Computed values

| compound | space group | functional | cell volume per atom [Å3/atom] | expt. |
|---|---|---|---|---|
| Sr4CaB3N6 | Im-3m | r2SCAN | 16 | - |
| YbHf(PO4)2 | C2/m | r2SCAN | 13 | - |
| ZrNi5Zn7 | Imm2 | r2SCAN | 13 | - |
| TaFeRuGa | F-43m | r2SCAN | 14 | - |
| Th2Cr2C3 | C2/m | r2SCAN | 15 | - |
| Ba3Fe2Ge4O14 | C2 | r2SCAN+U | 14 | - |
| LaAg8Al4 | I4/mmm | r2SCAN | 18 | - |
| MgCoF6 | P-31c | r2SCAN+U | 11 | - |
| AgCuSe4 | P2/c | r2SCAN | 22 | - |
| Ca4PtCu | C2/c | r2SCAN | 29 | - |
| CaMg13 | Fm-3c | r2SCAN | 25 | - |
| CsCuFeF6 | P1 | r2SCAN+U | 16 | - |
| NiPdPt6 | P4/mmm | r2SCAN | 15 | - |
| LiCaAl3N4 | I41/a | r2SCAN | 11 | volume = 11.13 Å³/atom (293 K, diffraction) |
| NbAsPCl13 | Cmc2_1 | r2SCAN+rVV10 | 28 | - |
| Zr3Co2Ru | P4/mmm | r2SCAN | 17 | - |
| Ti2NbP | Pnma | r2SCAN | 16 | - |
| LiPdIn2 | Fm-3m | r2SCAN | 18 | - |
| Sc2Rh3Zn2 | C2/m | r2SCAN | 16 | - |
| Fr2TlAuCl6 | Fm-3m | r2SCAN+rVV10 | 30 | - |
| TbAlTeO6 | P312 | r2SCAN | 12 | - |
| C18H22CoN4O16 | P-1 | r2SCAN+rVV10 | 10 | - |
| K2LiGeBr5 | Cmc2_1 | r2SCAN+rVV10 | 29 | - |
| NaHgBrF2 | P2_1/m | r2SCAN+rVV10 | 19 | - |
| RbZnCl3 | Cmc2_1 | r2SCAN+rVV10 | 27 | - |
| Sr2MnRh3Ge4 | P-4m2 | r2SCAN | 19 | - |
| Na3CrO4 | P2_1 | r2SCAN+U | 15 | - |
| Sc3AuN | Imma | r2SCAN | 17 | - |
| Ca2HfSnN4 | P2/m | r2SCAN | 13 | - |
| Mg2InCr3S8 | R-3m | r2SCAN | 20 | - |
| Sc2Co17C2 | C2/m | r2SCAN | 12 | - |
| LaZrGa | P4/nmm | r2SCAN | 26 | - |